[r2SCAN] Mn₃Fe₆Ni₄Pd₂ in P1̄, fixed Mn₃Fe₆Co₂Ni₄ cell: density of states within about 0.4 eV of the Fermi level = 0.677 states/eV per atom, spin polarisation near the Fermi level = -47.43 %, largest spin moment on one atom = 3.350 μB
[revM11] C₈O₄Se₂ in Pnnm, at a pressure of 2 GPa: calculated smallest direct gap = 6.954 eV
[mBEEF] 4H hexagonal Ag, -3% strain applied along the [0001] axis: volume = 17 Å³/atom [expt.: unstrained Ag (P63/mmc): volume 18.04 Å³/atom (diffraction)]
[SevenNet-0 (machine-learned potential)] Cs4MgAs2 in R-3m: lowest optical phonon at the zone centre (negative if imaginary) = 27.20 cm⁻¹
[r²SCAN+SOC] CaPt₂Au₄ in I4/mmm, uniaxially strained by +2.4% along [110], zero transverse strain: density of states within about 0.2 eV of the Fermi level = 0.424 states/eV per atom
[MEAM (force field)] VCo3 in P63/mmc, -3% biaxial strain in the (10-10) plane: energy relative to the unstrained cell = 19.08 meV/atom, mean in-plane stress, positive in tension = -9.355 GPa
[MACE-MPA-0 (machine-learned potential)] TiRu₂MoN₄ in P3m1 (remark: without LO-TO splitting): highest zone-center phonon = 535 cm-1
[WC] InAu₂Sb in P4/mmm: density of states within about 0.2 eV of the Fermi level = 0.405 states/eV per atom, mean Fermi velocity = 10.50 10⁵ m/s
[PBEsol] CdSbP in C2: volume = 26 Å³/atom
[r2SCAN] Pt₃Ni₃VSi₂ in I4̄m2, at a pressure of 6 GPa: volume = 14 Å³/atom
[r2SCAN] MgCuAgZn₆ in Cm, (010) in-plane biaxial strain of -0.75%: density of states within about 0.2 eV of the Fermi level = 0.233 states/eV per atom, energy relative to the unstrained cell = 0.699 meV/atom, mean in-plane stress, positive in tension = -0.965 GPa
[TPSSh] C6H11NSe5 in P1, at 2 GPa: calculated smallest direct gap = 2.122 eV
[TM] Ba₃ScSn₂O₉ in P3̄m1: density of states within about 0.4 eV of the Fermi level = 0.618 states/eV per atom
[LDA] zinc-blende MgSe in F4̄3m: volume = 25 Å³/atom
[r2SCAN] SnSeO in P3₁: electron effective mass = 0.28 m_e
[HSE06] RbTlCu2F6 in I422, at 4 GPa: calculated band gap = 0.0 eV